Q: What does r²SCAN give for Ga3B2P3Sb2 [R3m] ((0001)-plane biaxial strain: +0.5%)?
A: The volume per atom is 19.7 Å3/atom.

Task: estimate the GGA-PBEsol result for SrZnCl4 [I41/a].
Answer: volume per atom 24.6 Å3/atom

Task: estimate the HSE06 result for InGa3As4 [Pmm2] (+1% biaxial strain in the (010) plane).
Answer: volume per atom 24.6 Å3/atom

Measurements on unstrained PbSe (Fm-3m) find a volume of 28.45 Å³/atom (120 K, diffraction).
Task: estimate the HSE12 result for rock-salt PbSe [Fm-3m] ((110)-plane biaxial strain: -2.4%).
Answer: volume per atom 28.4 Å3/atom

Task: estimate the LDA+U result for Ba2SrTiSn2O9 [P-3m1].
Answer: volume per atom 13.2 Å3/atom

Q: What does HSE06 give for CaPd2AsP3 [Imm2]?
A: The volume per atom is 19.7 Å3/atom.

Q: What does revTPSS give for CoPS [Pmn21] (ε_[100] = +1%, uniaxial)?
A: The volume per atom is 13.3 Å3/atom.

Q: What does MS-PBEl give for Hf2AlSi2 [Immm]?
A: The volume per atom is 16.6 Å3/atom.